Computed values

monoclinic Ge2Si3O10 [C2, no. 5], biaxially strained by +0.5% in the (001) plane | PBEsol+D3 | calculated band gap: 4.51 eV
marcasite-type RuSb2, biaxially strained by +2% in the (001) plane | TPSS | energy relative to the unstrained cell: 16.28 meV/atom | mean in-plane stress, positive in tension: 5.933 GPa
orthorhombic Y2Mn2AlSb [Amm2, no. 38] | SevenNet-l3i5 (machine-learned potential) | formation energy: -0.36 eV per atom
tetragonal Hf2Ge [I4/mcm, no. 140], biaxially strained by +2% in the (001) plane | DFT-PBE | lattice constant a: 6.764 Å | lattice constant c: 5.257 Å | density: 11.86 g/cm³ | mean distance to the nearest neighbour: 2.794 Å | shortest distance from Hf to its first shell of neighbours: 2.877 Å | longest distance from Hf to its first shell of neighbours: 3.619 Å; vs experiment: unstrained Hf2Ge (I4/mcm): a = 6.596, c = 5.291 Å (polycrystal, X-ray powder diffraction)
B2 NiMn [Pm-3m, no. 221] | DFT-PBEsol | magnetic moment: 2.15 μB per atom
rhombohedral TaV6N7 [R-3, no. 148] | DFT-PBEsol | density: 7.833 g/cm³ | mean distance to the nearest neighbour: 1.945 Å | lattice constant a: 7.775 Å | lattice constant c: 7.103 Å | mean distance from the V site to its 6 nearest neighbours: 2.070 Å
AlSc2Ga3N6 [P3m1], +1% uniaxial strain along [0001] | vdW-DF2 | calculated smallest direct gap: 1.767 eV
trigonal Co4Cu3Al7 [P3m1, no. 156], uniaxial [11-20] strain of +0.8% | EAM (force field) (remark: doubtful: it relaxed to a cell whose proportions differ from the given one's by over 8%) | energy relative to the unstrained cell: 0.236 meV/atom | uniaxial stress, positive in tension: 0.672 GPa